PBEsol gives the (10-11) surface of Ti7Ni6 in R-3m (4.1 Å film) a work function of 4.1 eV.
r2SCAN predicts that C15 Nb4 S1 Ta16 in Cm has a lattice parameter along the a axis of 14.05 angstrom, a b of 8.998 angstrom and a cell length c of 9.973 angstrom.
AM05 gives In1 Nb1 Ti2 in Cmcm a computed bandgap of 0.0 eV.
PET-OMat-S (machine-learned potential) gives Ca1 Ga4 Ti2 in I4/mmm a ΔHf of -0.4 eV/atom.
HISS predicts that Mo5 Ta7 in Cmmm has a N(E) within ~0.4 eV of EF of 0.665 states/eV per atom.
HSE06 gives a sheet of GeSe in R-3m (4 layers) a computed min. direct gap of 0.786 eV and a direction-averaged hole mass mh (harmonic mean) of 0.407 m_e. Experiment gives GeSe (Pnma) a smallest direct gap of 1.52 eV (nanostructure, 4 layers, diffuse reflectance).
r2SCAN gives Co1 Cu1 Sn2(10-10) in P-3m1 (t_film = 3.4 Å) a specific surface energy of 0.9 J m-2.
HSE06 predicts that a (101) film of Mg5PdAg4 (about 13 Å thick ({510} on the underlying cubic axes)) has a computed bandgap of 0.0 eV.
sX-LDA predicts that the (110) surface of MgCd2Te3 in Cmc21 (9.0 Å film) has a CBM depth below vacuum of 3.8 eV.
MACE-MPA-0 (machine-learned potential) predicts that C1 N7 V2 W6 in P3m1 has an isotropic shear modulus μ (Hill approximation) of 165.2 GPa, a VRH Young's modulus of 433.6 GPa, a C11 of 645.4 GPa, a C12 of 315.1 GPa, a C13 of 215.2 GPa and a C33 of 686.6 GPa.
PBEsol gives Ag1 Co3(11-20) in P-6m2 (t_film = 6.4 Å) a mean nearest-neighbour (NN) spacing of 2.398 angstrom, a vertical distance between the film's topmost and bottommost nuclei of 5.827 angstrom and a minimum interatomic distance of 2.287 angstrom.
PBEsol gives ordered IrRhZnAl0.5In0.5 in P-42m an isotropic shear modulus μ (Hill approximation) of 96.06 GPa, a VRH Young's modulus of 250.4 GPa, a highest Γ-point phonon frequency of the simulation cell of 330.9 1/cm, an E_mix (ref. IrRhZnAl and IrRhZnIn, both P-43m) of 25.49 meV atom⁻¹, a ν_VRH of 0.303 and a polycrystalline P-wave velocity of 5.169 km s⁻¹.
LDA gives Ta substituting for Nb (14-fold site) in Nb6CP2 in C2/m (1 in 18) (remark: doubtful: it includes the strain energy of another functional's geometry) an energy of substitution of 0.1 eV.
PBEsol predicts that the (010) surface of PtNi4CuAl4 in Amm2 (5.7 Å film) has a work function of 4.8 eV.
r2SCAN predicts that Zr substituting for Ti in Ti2CrCo in Fm-3m (1 in 16) (remark: doubtful) has an energy of substitution of 0.4 eV.
r2SCAN gives a neutral missing barium atom (VBa) (10-fold site) in Ba2 Na1 Ni3 O6 in Fmmm (24-atom cell, chemical potentials of the pure elements) (remark: doubtful) an E_form of 7.4 eV.